First-principles data

Compound & Space group & Case & Theory & Volume [Å³ per atom] & experiment \\
\hline
CrC & Cmcm & - & HSE06 hybrid DFT & 8 & - \\
AlGa$_3$S$_6$ & P1 & - & B3LYP & 24 & - \\
Au & Fm-3m & - & vdW-DF3-opt2 & 17 & volume = 16.96 Å³/atom (diffraction) \\
Ti$_3$W$_3$Au$_2$ & R32 & - & GGA-PBEsol & 16 & - \\
Ni$_2$AuSn & Fm$\bar{3}$m & - & GAM & 15 & - \\
cubic CaSiO3 perovskite & Pm-3m & +3% biaxial strain in the (110) plane & r2SCAN meta-GGA & 10 & unstrained CaSiO3 (P-1): volume = 13.36 Å³/atom (diffraction) \\
Cd$_4$ZnS$_4$Te & Imm2 & - & GGA-PBEsol & 25 & - \\
PdCoIn$_2$ & Fm$\bar{3}$m & - & r2SCAN meta-GGA & 17 & - \\